First-principles data

At the MS2 level, GaBAsSb (space group P3m1) shows a D(E) averaged from about 0.2 eV below to about 0.2 eV above E_F of 0.391 states/eV per atom and an average v_F of 8.693 10⁵ m/s.
At the MACE-MPA-0 (machine-learned potential) level, Ta2CrC3 (space group Immm) (+2% (001) biaxial strain, out-of-plane dimension fixed) shows a strain energy of 17.14 meV per atom and a half-trace of the in-plane stress tensor (compression negative) of 12.58 GPa.
At the r2SCAN meta-GGA level, fluorite titania (space group Fm-3m) shows a K_0 of 276 GPa. When TiO2 (rutile, P42/mnm) is measured, the bulk modulus is 211.5 GPa (adiabatic).
At the SevenNet-0 (machine-learned potential) level, HgPbO3 (space group Cmcm) shows a formation energy of -0.6 eV/atom.
At the DFT-LDA level, tungsten(VI) oxide (space group Pm-3m) shows a calculated density of 7.221 g/cm3, a mean nearest-neighbour (NN) spacing of 1.882 Å, a d_min(W–first shell) of 1.882 Å and a distance from tungsten to the furthest atom in its first coordination sphere of 1.882 Å. When WO3 (P21/c) is measured, the density is 7.16 g/cm³ (crystalline, approximate).
According to PBE0@PBE, a two-dimensional crystal of ordered WSe1.5Te0.5 (uniaxial ΔL/L_0 = +1.5% along the in-plane direction orthogonal to a shortest lattice vector) (remark: doubtful) has an electron affinity (EA) of 3.3 eV.
At the PET-OMat-S (machine-learned potential) level, Nd2NiO4 (space group I4/mmm) (-1% biaxial strain in the (110) plane) shows a volume of 14 Å³/atom. In the lab, unstrained Nd2NiO4 (I4/mmm) shows a volume of 12.96 Å³/atom (diffraction).
According to r2SCAN meta-GGA, B27 iron monoboride ((001)-plane biaxial strain: +1.6%) has a net magnetic moment μ of 0.9 μ_B/atom. Measurements on unstrained FeB (Pnma) find a saturation moment per atom of 0.56 μB (extrapolated to 0 K).
At the r2SCAN meta-GGA level, Li8WO6 (space group R-3) (remark: doubtful) shows a D(E) averaged from about 0.4 eV below to about 0.4 eV above E_F of 0.429 states/eV per atom.
According to r2SCAN meta-GGA, NaLiY2Se4 (space group Cm) (lattice fixed to that of NaLiY2S4) has a mean nearest-neighbour (NN) spacing of 2.707 Å and an average Se-site bond length (6 nearest neighbors) of 2.778 Å.
At the r2SCAN meta-GGA level, VNi2AlO6 (space group R3) shows a net magnetic moment μ of 0.4 μ_B/atom.
At the DFT (PBEsol) level, ScLiSn (space group F-43m) shows a lowest optical-branch frequency at the BZ center (negative for an imaginary mode) of 169.6 1/cm.
At the r2SCAN meta-GGA level, Ag12Sn3Sb (space group Pmm2) (+1.6% strain applied along the [001] axis) shows a volume of 19 Å³/atom.
At the PBE+D3(BJ) level, cuprite copper(I) oxide shows a calculated band gap E_g of 0.5 eV. Measurements on Cu2O (Pn-3m) find a band gap of 2.17 eV (0 K).
At the DFT (PBEsol) level, TaAl (space group P-6m2) shows a formation energy of -0.2 eV/atom. In experiments on TaAl (phase not stated), the formation enthalpy is -19.2 kcal/mol (298 K).
At the PBE+U level, Cu2CoMn3O8 (space group P2/c) shows a maximum spin magnetic moment on a single atom of 3.920 Bohr magnetons.
According to SevenNet-0 (machine-learned potential), KAg2AsO4 (space group I-42m) (-1.5% strain applied along the [110] axis) has a volume of 16 Å³/atom. Experimentally, unstrained KAg2AsO4 (I-42m) has a volume of 15.42 Å³/atom (293 K, diffraction).
At the DFT (PBE) level, Sn4SiGe5 (space group Imm2) (-1.5% uniaxial strain along [010]) shows a volume of 28 Å³/atom.
At the PW91 level, ordered Mg0.625Zn0.375S (space group R3m) shows a volume of 18 Å³/atom.
At the DFT (PBEsol) level, Heusler LaAg2In shows a D(E) averaged from about 0.2 eV below to about 0.2 eV above E_F of 0.409 states/eV per atom and an average v_F of 6.224 10⁵ m/s.
At the DFT (PBEsol) level, TiPtNi2Si4 (space group Pm) shows a D(E) averaged from about 0.2 eV below to about 0.2 eV above E_F of 0.500 states/eV per atom.
At the r²SCAN+D3(BJ) level, AuGaO2 (space group P4/mmm) shows an average v_F of 1.906 10⁵ m/s.
At the DFT (PBEsol) level, PtCuTe2 (space group P4/mmm) shows a D(E) averaged from about 0.2 eV below to about 0.2 eV above E_F of 0.579 states/eV per atom and an average v_F of 8.456 10⁵ m/s.
At the DFT-LDA level, tungsten triselenide (space group P4/ncc) (remark: doubtful: it includes the strain energy of another functional's geometry) shows a formation energy of 0.0 eV/atom.